Computed values

compound, space group, system, theory, remark, result, experiment
Co3PdNi4, C2/m, at 5 GPa, DFT-PBEsol, -, cell volume per atom 10.7 Å³ per atom, -
RbAu₃S₂, C2/m, -, EV93, -, calculated band gap 1.65 eV, -
La₂SSe₂, C2/m, -, DFT-r2SCAN, -, harmonic average of the effective mass of holes over crystal directions 1.534 m0, -
TaCu2, Immm, -, PET-OMat-S (machine-learned potential), doubtful: it relaxed to a cell whose proportions differ from the given one's by over 8%, "polycrystalline shear modulus in the Voigt-Reuss-Hill approximation 51.75 GPa; E_VRH 140.5 GPa; Poisson's ratio (Voigt–Reuss–Hill average) 0.358; speed of sound (longitudinal, polycrystalline) 4.380 km/s; transverse elastic wave velocity in the polycrystal 2.061 km/s; θ_D from the mean sound velocity 286.6 K", -
La2IrIn8, P4/mmm, -1% uniaxial strain along [110], DFT-r2SCAN, -, lattice constant a 4.716 Å; c-axis lattice parameter 12.46 Å; density 8.325 g/cc; mean nearest-neighbour distance 3.069 Å; distance from indium to the closest atom in its first coordination shell 2.778 Å; largest In–ligand distance in the first coordination shell 3.388 Å, "La2IrIn8 (P4/mmm): a = 4.703, c = 12.36 Å (powder X-ray diffraction of In-flux-grown crystals)"
CoPd₂, Immm, spins parallel, DFT-PBEsol, -, total magnetic moment per atom 0.87 Bohr magnetons per atom, -
CaMnWO₆, P312, -, LAK, -, total magnetic moment per atom 0.33 Bohr magnetons per atom, -
WSe₂, P6̄m2, at 2 GPa, MS-PBEl, -, harmonic average of the effective mass of holes over crystal directions 0.900 m0, "WSe2 (1H monolayer, P63/mmc): hole mass = 0.4 m_e (monolayer, doped, scanning SET compressibility)"
SrB₂O₄, Cccm, -, DFT-r2SCAN, -, strong-absorption edge at α = 10 × 10⁴ cm⁻¹ 8.684 eV; reflectivity at 589 nm 6.420 %; optical constant n at 589 nm 1.679; k at 589 nm 0.000; optical constant n at 193 nm 1.830; k at 193 nm 0.050, "SrB2O4 (Pbcn): refractive index = 1.65 (powder, at 589 nm, middle principal value, grain immersion)"
MnPd₄, P1̄, -, PBEsol+DMFT, -, largest long-lived d-shell local moment in the paramagnetic state 4.141 Bohr magnetons; maximum instantaneous local moment of a d shell 4.213 Bohr magnetons, -
LiCoF₄, Cmmm, -, DFT-HSE06, not the ground state, calculated band gap 3.88 eV, -
PbCd₄Se₅, Imm2, -1.5% uniaxial strain along [001], DFT-PBEsol, -, cell volume per atom 30.0 Å³ per atom, -